First-principles data

LaNbO<sub>4</sub> [#31] by PBE+rVV10L (remark: doubtful) -> m<sub>h</sub>* (harmonic average over directions) 3.166 m₀
TiSiP<sub>2</sub>I<sub>2</sub> [#6], pressurized to 0.5 GPa by DFT (r2SCAN) -> DOS within ~0.2 eV of E<sub>F</sub> 0.246 states/eV per atom
HfSeTe, nanosheet by optB88-vdW (remark: doubtful) -> electron affinity (EA) 4.40 eV
stishovite (SiO<sub>2</sub>) [#136] by DFT (PBEsol) -> length of lattice vector a 4.194 Å, lattice constant c 2.683 Å, mass density 4.228 g/cm³, avg. NN distance r<sub>NN</sub> 1.768 Å, minimum nearest-neighbour distance for Si 1.768 Å; vs experiment: a = 4.179, c = 2.665 Å (powder), density 4.29 g/cm³ (stishovite, quenched, zero pressure)